Computed values

K2NiH4 (I4/mmm), +1.5% shear strain between [001] and [100] | HSE06 | calculated band gap E_g 3.1 eV
Cu4Si2SeSTe4 (Cm) | HSE06 | near-Fermi-level density of states (DOS, window half-width ≈ 0.4 eV) 0.148 states/eV per atom
NaBrF (I4/mmm) | PBEsol | atomic volume 19 Å³ per atom
Ba2InOSr (P4/mmm) | PBEsol | atomic volume 30 Å³ per atom
HfS2Se4Ti2 (P3m1), on the lattice of HfZr2S2Se4 | HSE06+D3(BJ) | calculated lowest direct band-gap energy E_dir 0.903 eV
B1 lanthanum antimonide | PET-OMat-S (machine-learned potential) | atomic volume 35 Å³ per atom; vs observed: volume 34.17 Å³/atom (diffraction)
ordered ScSe0.2S0.8 (Immm) | PET-OMAD-S (machine-learned potential) | lowest optical phonon frequency at Γ (imaginary shown as negative) 88.42 cm-1
ordered Hf0.5Zr0.5SnSe4 (P3m1) | rev-vdW-DF2 | hole eff. mass (directional harmonic avg.) 0.571 mₑ
CrB-type niobium monoboride | LDA | near-Fermi-level density of states (DOS, window half-width ≈ 0.2 eV) 0.246 states/eV per atom | average Fermi velocity 5.840 10⁵ m/s
In2AlP2As (P3m1), -0.8% biaxial strain in the (0001) plane | HSE06 | atomic volume 24 Å³ per atom
Mg3Nb2O8 (C2/m) | r²SCAN | median photon energy of the optical transitions 8.707 eV
Cs2MnF4 (I4/mmm) | MACE-MPA-0 (machine-learned potential) | K_0 34 GPa